Computed values

Nb$_{6}$O$_{13}$ (space group C2/m, #12) by r2SCAN => volumetric mass density 4.90 g/cc, energy relative to competing phases 32 meV atom⁻¹, cohesive energy 6.77 eV per atom, total DOS at the Fermi energy 0.35 per eV per atom
hexagonal InGaO3 (space group P63/mmc) by HSE06 => computed smallest direct gap 3.51 eV [expt.: InGaO3 (β-Ga2O3 type, C2/m): band gap = 3.3 eV (approximate)]
La$_{4}$Pd$_{2}$ThTe$_{8}$ (space group C2, #5) by r2SCAN+rVV10 => shear modulus of elasticity 26 GPa, E-modulus 68 GPa
La2O2Te (space group I4/mmm) by r2SCAN+rVV10 => volume per atom 22.1 A^3/atom [expt.: volume = 22.13 Å³/atom (diffraction)]
Ba$_{2}$TiSnO$_{6}$ (110) surface (space group Fm$\bar{3}$m, #225) by r2SCAN => surface energy per unit area 1.28 J m⁻²
CoWN$_{2}$ (space group P6$_{3}$/mmc, #194) by r2SCAN => volume per atom 9.7 A^3/atom
ordered MgSn$_{0.25}$Ge$_{2.75}$Se$_{6}$ (space group P312, #149) by HSE06 => computed E$_{g}$^SOC 0.71 eV
NOF (space group P212121) by r2SCAN+rVV10 => total magnetic moment per atom 0.00 μB per atom